Formula & Symmetry & Functional & Volume [Å³/atom] & observed \\
\hline
Sr$_{3}$B$_{2}$S$_{6}$ & C2/c, No. 15 & r²SCAN+rVV10 & 23.0 & volume 23.05 Å³/atom (diffraction) \\
GaZr$_{4}$N$_{3}$ & P6$_{3}$/mmc, No. 194 & r2SCAN & 14.1 & - \\
Sc$_{8}$As$_{4}$Se$_{3}$ & C2/m, No. 12 & r2SCAN & 21.3 & - \\
LiMg6In8RuF40 & #2 & r2SCAN & 13.2 & - \\
SrLa$_{2}$SnO$_{6}$ & R-3, No. 148 & HSE06 & 15.7 & - \\
Y$_{16}$PdAl$_{15}$O$_{48}$ & P-1, No. 2 & PBEsol & 10.3 & - \\
Sc$_{3}$AgS & Pnma, No. 62 & r2SCAN & 20.5 & - \\
CdBeTe$_{2}$ & Pna2$_{1}$, No. 33 & HSE06 & 28.0 & - \\